Calculated properties

At the DFT (PBEsol) level, hexagonal V₄NbC₃ (P6₃/mmc, #194) (at p = 5 GPa) shows a volume of 10.5 Å³/atom.
According to PBE+D3, trigonal Zn₅HgS₆ (P3m1, #156) has a volume of 20.5 Å³/atom.
According to r2SCAN meta-GGA, tetragonal AlScLa₂O₆ (I4/m, #87) has a volume of 12.0 Å³/atom.
At the DFT (PBE) level, NaV4BiO8 (R3m) (remark: doubtful) shows a volume of 11.4 Å³/atom.
In experiments on unstrained Si (Fd-3m), the volume is 20.02 Å³/atom (300 K, diffraction). At the DFT (PBE) level, R8 Si (R3̄, #148) (biaxially strained by -2% in the (0001) plane) shows a volume of 17.7 Å³/atom.
According to DFT (PBE), trigonal TaWHfC₃ (P3m1, #156) has a volume of 11.2 Å³/atom.
At the DFT (PBE) level, monoclinic PbGeSi₂O₈ (Pm, #6) shows a volume of 10.0 Å³/atom.
According to PET-OMat-S (machine-learned potential), CuAu-ordered GaSb₀.₅As₀.₅ (P4̄m2, #115) (biaxially strained by -0.5% in the (001) plane) has a volume of 26.7 Å³/atom.
At the rigid-ion Morse (force field) level, orthorhombic TiSiO₄ (Cmmm, #65) shows a volume of 9.4 Å³/atom.
When WS2 (R3m) is measured, the volume is 17.74 Å³/atom (diffraction). According to PBE+D3(BJ), 3R-WS2 (R3m) has a volume of 17.4 Å³/atom.
Experimentally, As (R-3m) has a volume of 21.52 Å³/atom (299 K, diffraction). According to DFT (PBEsol), gray As has a volume of 20.9 Å³/atom.
According to rev-vdW-DF2, CdI2-type FeI₂ has a volume of 30.0 Å³/atom.